Computed values

- 2H-AlN, neutral vacant Al site, under -1.5% of biaxial strain in the (0001) plane, 36-atom cell: HSE06@PBE calculated widest gap near the Fermi level 3.167 eV, calculated gap between filled and empty levels 0.895 eV, largest spin moment on one atom 0.221 μB; vs experiment: undoped AlN (wurtzite, P63mc): band gap 6.2 eV (298 K)
- MgO in R-3m, no. 166, neutral Li at an interstitial site, under -2.4% of biaxial strain in the (111) plane, 32-atom cell: DFT (r2SCAN) calculated widest gap near the Fermi level 5.634 eV, calculated gap between filled and empty levels 0.000 eV; vs experiment: undoped MgO (Fm-3m): band gap 7.7 eV (approximate)
- ordered ZnS<sub>0.5</sub>Se<sub>0.5</sub> in P3m1, no. 156: rev-vdW-DF2 calculated widest gap near the Fermi level 1.166 eV, calculated gap between filled and empty levels 1.166 eV
- ordered MoSe<sub>1.5</sub>Te<sub>0.5</sub> in Pmn2<sub>1</sub>, no. 31: hybrid DFT (HSE06) calculated widest gap near the Fermi level 1.172 eV, calculated gap between filled and empty levels 1.172 eV; vs experiment: MoSe1.5Te0.5 (alloy, P63/mmc): optical gap 1.42 eV (1 layer, photoluminescence peak)
- ZrSn<sub>2</sub>S<sub>6</sub> in P-3m1, no. 164, Ti replacing Zr, 1 in 4: DFT (LDA) calculated widest gap near the Fermi level 0.455 eV, calculated gap between filled and empty levels 0.455 eV
- BN in P-6m2, no. 187, neutral vacant N site (site 2 of 2), 36-atom cell: HSE06@PBE calculated widest gap near the Fermi level 3.453 eV, calculated gap between filled and empty levels 0.791 eV, net spin moment of the cell 0.988 μB, largest spin moment on one atom 0.042 μB; vs experiment: undoped BN (P-6m2): optical gap 6.04 eV (deep-UV cryogenic micro-photoluminescence of the exciton)
- InGa3Al2N6 in Cm: DFT-PBE calculated widest gap near the Fermi level 1.617 eV, calculated gap between filled and empty levels 1.617 eV
- Ba<sub>3</sub>W<sub>2</sub>O<sub>9</sub> in R-3c, no. 167: HSE06@PBE calculated widest gap near the Fermi level 5.267 eV, calculated gap between filled and empty levels 5.267 eV
- ordered Sn<sub>0.5</sub>Ge<sub>0.5</sub>O<sub>2</sub> in Pnc2, no. 30, neutral antisite Ge on the Sn sublattice, 24-atom cell: DFT-PBE calculated widest gap near the Fermi level 0.866 eV, calculated gap between filled and empty levels 0.866 eV
- ordered PbZr<sub>0.5</sub>Ti<sub>0.5</sub>O<sub>3</sub> in Pmm2, no. 25, neutral vacant O site (next to 1 Zr), 30-atom cell: r2SCAN0 calculated widest gap near the Fermi level 2.245 eV, calculated gap between filled and empty levels 2.054 eV
- Al2AsSb in R3m: HSE06@PBE calculated widest gap near the Fermi level 0.952 eV, calculated gap between filled and empty levels 0.952 eV
- ordered Mg<sub>0.5</sub>Zn<sub>0.5</sub>F<sub>2</sub> in P-42<sub>1</sub>m, no. 113, Sb replacing Zn, 1 in 4: PW91 calculated widest gap near the Fermi level 3.305 eV, calculated gap between filled and empty levels 0.350 eV
- orthorhombic perovskite BaTiO<sub>3</sub>, neutral vacant Ti site, under +2.4% of biaxial strain in the (001) plane, 30-atom cell: DFT (r2SCAN) calculated widest gap near the Fermi level 2.714 eV, calculated gap between filled and empty levels 0.000 eV; vs experiment: undoped BaTiO3 (tetragonal, P4mm): band gap 3.3 eV
- ordered Ga<sub>0.5</sub>Al<sub>0.5</sub>N in P3m1, no. 156, neutral antisite Al on the Ga sublattice, under +0.5% of biaxial strain in the (0001) plane, 36-atom cell: WC calculated widest gap near the Fermi level 3.030 eV, calculated gap between filled and empty levels 3.030 eV
- MgZnSn4O10 in Amm2, In substituting for Sn (site 1 of 2), 1 in 12: hybrid DFT (HSE06) calculated widest gap near the Fermi level 2.111 eV, calculated gap between filled and empty levels 0.134 eV, largest spin moment on one atom 0.305 μB
- LaY2AlO6 in R3, N substituting for O (next to 1 Al, 1 La and 2 Y), 16.7% N: DFT (r2SCAN) calculated widest gap near the Fermi level 2.470 eV, calculated gap between filled and empty levels 1.360 eV